Simulation summary

We ran r2SCAN+rVV10 on the TaB₂(0001)/Sr₃V₂O₈(011̄5) interface, lattice match 2 and found that its smallest cross-interface atomic separation is 2.06 Å and its interface dipole potential step ΔV is 1.44 eV.

We ran r2SCAN+rVV10 on TaNbTe4 [P1] and found that its mass density is 8.15 g/cm3, its decomposition energy (negative if stable) is 10 meV/atom, its atomization energy per atom is 4.67 eV atom⁻¹ and its total DOS at the Fermi energy is 0.36 per eV per atom.

When the Ru₇B₃(0001)/SrZn₂As₂(0001) interface is calculated with r2SCAN+rVV10, the smallest cross-interface atomic separation is 2.38 Å and the interface dipole potential step ΔV is 0.488 eV.

When the δ-NbN(100)/NaCl(100) interface is calculated with r2SCAN+rVV10, the smallest cross-interface atomic separation is 2.65 Å and the interface dipole potential step ΔV is 0.681 eV.

We ran r2SCAN+rVV10 on the Al(111)/1L GeSe junction and found that its unrelaxed work of separation W_sep is 0.641 J/m^2, its interfacial separation d_int is 2.93 Å, its contact work function is 4.11 eV and its ΔE_vac on adding the sheet is 0.177 eV.

We ran DFT (r2SCAN) on hexagonal GeMn₃ [P6₃/mmc] and found that its volume per atom is 13.7 Å^3/atom.

Experiment gives AgAlO2 (P63/mmc) a volume of 11.09 Å³/atom (diffraction). We ran DFT (r2SCAN) on AgAlO2 [P63/mmc] and found that its volume per atom is 11.0 Å^3/atom.

We ran r2SCAN+rVV10 with HSE06 band edges on SiS₂(110) grown on CuGaO₂(112̄0) and found that its valence-band edge of the film above that of the substrate is -1.99 eV and its conduction-band edge of the film above that of the substrate is -0.558 eV.

When Sr₂TiO₄(001) covered by CuPd(110) is calculated with r2SCAN+rVV10 (remark: this method failed a lab check: a work of adhesion's change between two substrates), the work of separation W_sep is 1.08 J/m^2, the effective work of adhesion min(W_sep, 2γ_metal) is 1.08 J/m^2 and the wetting angle is 116 degrees.

When YOF(0001) covered by TiAl(101) is calculated with r2SCAN+rVV10 with HSE06 band edges, the Schottky barrier height for electrons is 2.02 eV.

When monolayer ZrNBr stacked on monolayer SiH is calculated with r2SCAN+rVV10 with HSE06 band edges, the conduction-band edge of the top layer above that of the bottom layer is -1.77 eV.

When In3Hf on amorphous Al2O3 is calculated with DFT (r2SCAN) (remark: a learned potential made the glass; this method failed a lab check: effective work function on HfO₂), the effective work function (EWF) is 4.01 eV.

When Pbam Pb3O4(100) on F-43m ZnTe(110) is calculated with r2SCAN+rVV10, the work of separation W_sep is 0.454 J/m^2, the smallest cross-interface atomic separation is 1.92 Å and the interface dipole potential step ΔV is 0.134 eV.

When Sn(100) on MoN(10−11) (δ-MoN structure) is calculated with r2SCAN+rVV10, the work of separation W_sep is 2.10 J/m^2, the effective work of adhesion min(W_sep, 2γ_metal) is 1.19 J/m^2, the wetting angle is 0 degrees and the equilibrium interface separation d_eq is 2.18 Å.

When GeS(001) grown on orthorhombic BiVO₄(010) is calculated with r2SCAN+rVV10 with HSE06 band edges, the valence-band edge of the film above that of the substrate is 2.66 eV and the conduction-band edge of the film above that of the substrate is 0.797 eV.

When bilayer Na₂Sn(OH)₆ is calculated with r2SCAN+rVV10 (remark: this method failed a lab check: normal stiffness), the normal traction–separation stiffness is 125 GPa/nm.

When the TiAl(101)/BaTe(100) interface is calculated with r2SCAN+rVV10 (remark: this method failed a lab check: work of separation), the work of separation W_sep is 1.06 J/m^2.

When the InGaP (In content 50%)/InGaAs (In content 37.5%) interface on GaAs(001) is calculated with HSE06 + spin-orbit coupling, the conduction-band edge of the second layer above that of the first layer is -0.502 eV, the valence-band edge of the first layer above that of the second layer is -0.615 eV, the calculated E_g(first layer) is 1.94 eV and the calculated E_g(second layer) is 0.823 eV.

When the β-(Al₀.₁₂₅Ga₀.₈₇₅)₂O₃/β-AlIn₀.₅Ga₀.₅O₃ interface on β-Ga₂O₃(2̄01) is calculated with a dielectric-dependent hybrid + spin-orbit coupling (remark: this method failed a lab check: barrier for holes), the valence-band edge of the first layer above that of the second layer is -0.251 eV.

We ran DFT (r2SCAN) on NiSi₂ on Si(110) and found that its areal energy density of the interface is 0.882 J/m^2.

When AlGeLa₃ [Fmmm] is calculated with DFT (r2SCAN), the magnetic moment is 0.00 Bohr magnetons per atom.

When As₂UZn [P4/nmm] is calculated with DFT (r2SCAN) (remark: the crystal is unstable), the energy released on reaction with solid magnesium is 2.45 eV per Mg atom.

When Fm-3m Cu(110) on P21/c SrBiO3(10-1) is calculated with r2SCAN+rVV10, the smallest cross-interface atomic separation is 1.88 Å and the interface dipole potential step ΔV is 0.778 eV.

We ran r2SCAN+rVV10 on the Sc₂C(0001)/Te(101̄0) interface and found that its smallest cross-interface atomic separation is 2.83 Å and its interface dipole potential step ΔV is -0.656 eV.